DFT results

CrB-type SiSr (Cmcm) | r2SCAN | energy of formation -0.55 eV per atom [observed: formation enthalpy -103.4 kJ/mol, or -0.5358 eV/atom (powder, 298 K, Knudsen effusion mass spectrometry and weight loss)]
Al₄InN₄Sb (R3m) | PET-OMat-S (machine-learned potential) | energy of formation -0.76 eV per atom
Mo₃Ta (Fm3̄m) | r2SCAN | energy of formation -0.12 eV per atom
As₃Ga₄In₃P₄ (R3m) | r2SCAN+rVV10 | energy of formation -0.37 eV per atom
AuNbTi₂ (Fm3̄m) | HSE06 | energy of formation -0.18 eV per atom
BiNaO₆Ti₂ (P4mm) | PBEsol | energy of formation -2.49 eV per atom
In₄OSTe₄ (Imm2) | r2SCAN | energy of formation -0.54 eV per atom
GaNaSTe (P3̄m1) | r2SCAN+D3(BJ) | energy of formation -0.30 eV per atom